DFT results

1. L12 Au3Ag: EAM (force field) polycrystalline shear modulus in the Voigt-Reuss-Hill approximation 32.22 GPa, VRH Young's modulus 90.43 GPa, elastic tensor component C11 179.2 GPa, elastic tensor component C12 144.5 GPa, elastic tensor component C44 48.72 GPa, isotropic Poisson ratio (VRH) 0.403
2. TaNbC2 [P-3m1]: SevenNet-0 (machine-learned potential) polycrystalline shear modulus in the Voigt-Reuss-Hill approximation 136.2 GPa, VRH Young's modulus 351.9 GPa, elastic tensor component C11 447.7 GPa, elastic tensor component C12 180.4 GPa, elastic tensor component C13 195.7 GPa, elastic tensor component C33 503.9 GPa
3. Na3AsSe4 [I-43m], on the lattice of Na3PSe4: PET-OMAD-S (machine-learned potential) polycrystalline shear modulus in the Voigt-Reuss-Hill approximation 9.42 GPa, VRH Young's modulus 25.12 GPa, elastic tensor component C11 46.28 GPa, elastic tensor component C12 14.33 GPa, elastic tensor component C44 6.52 GPa, isotropic Poisson ratio (VRH) 0.332
4. gallium monoarsenide (GaAs): PBEsol polycrystalline shear modulus in the Voigt-Reuss-Hill approximation 43.24 GPa, VRH Young's modulus 107.5 GPa, elastic tensor component C11 109.7 GPa, elastic tensor component C12 49.53 GPa, elastic tensor component C44 55.16 GPa; vs expt.: shear modulus 46.6 GPa, Young's modulus 120.4 GPa (zincblende, isotropic polycrystal average), C11 118.8 GPa (single crystal, 293 K, ultrasonic), C12 53.8 GPa (zincblende, 300 K, recommended value), C44 60.3 GPa (zincblende)